[HSE06@PBE] bismuth telluride (Bi2Te3) [#166], two-dimensional (2D) nanosheet, layer count 2: calculated minimum direct energy gap = 0.865 eV; vs experiment: bulk Bi2Te3 (R-3m): smallest direct gap = 0.18 eV
[LDA] ordered HgSe0.25S0.75 [#215]: formation energy per atom = -0.23 eV per atom
[MACE-MPA-0+D3(BJ) (machine-learned potential)] Sb2Ge3O9 [#176], two-dimensional (2D) nanosheet, layer count 2: energy of cleavage = 0.75 J m-2
[HSE] LiBeAs [P4/nmm], (100) surface, 11.2 Å film: calculated E_g = 1.84 eV
[HSE06@PBE] W2S3Se [P3m1], neutral S-on-Se antisite, 24-atom cell: calculated widest band gap in the vicinity of the Fermi level = 1.457 eV, calculated electronic gap between occupied and empty levels = 1.457 eV
[GGA-PBE] ordered Si0.5Ge0.25Sn0.25 [#156]: D(E) averaged from about 0.4 eV below to about 0.4 eV above E_F = 0.116 states/eV per atom
[HSE06@PBE] ordered Sn0.25Si0.25Ge0.5 [#122], (110) face, hydrogen-terminated film, 4.1 Å thick: E_vac − E_CBM = 2.77 eV
[r²SCAN] Hf2TiC3 [#139]: D(E) averaged from about 0.4 eV below to about 0.4 eV above E_F = 0.128 states/eV per atom
[PW91] In5AlP6 [P1], neutral In vacancy (site 2 of 5), 24-atom cell, from the pure elements (remark: doubtful: it includes the strain energy of another functional's geometry): E_form = 3.62 eV
[r²SCAN] TaWO4 [#65], N_{O} defect (next to 2 Ta and 1 W), on 1 of 16 sublattice sites: unit cell dimension a = 6.986 Å, unit-cell parameter b = 7.040 Å, lattice constant c = 2.802 Å, average distance from the impurity site to the 3 nearest atoms = 1.993 Å, relative change in volume per atom = 0.351 %
[GGA-PBE] YAl3N4 [C2/m], Cd substituting for Al (6-fold site), 1 in 12: calculated widest band gap in the vicinity of the Fermi level = 1.929 eV, calculated electronic gap between occupied and empty levels = 0.000 eV
[PET-MAD-S 1.6+D3(BJ) (machine-learned potential)] ordered In0.5Ga0.5S [#186]: formation energy per atom = -0.77 eV per atom
[PBE0@PBE] Hf2ZrS2Se4 [Cm], sheet, 1 layer: E_vac − E_CBM = 4.41 eV
[GGA-PBEsol] MoGaAs [#42], at a (110) biaxial strain of +0.8%: unit cell dimension a = 4.627 Å, unit-cell parameter b = 4.675 Å, lattice constant c = 8.398 Å
[r²SCAN] B1 niobium carbide, (110) face, slab thickness = 7.9 Å: calculated E_g = 0.00 eV; vs experiment: bulk NbC (Fm-3m): band gap = 0 eV (a metal, no gap)
[LDA] TaNb2N3 [#187], C_{N} defect (next to 3 Nb and 3 Ta), C doping level: 8.33% (remark: doubtful): D(E) averaged from about 0.4 eV below to about 0.4 eV above E_F = 0.207 states/eV per atom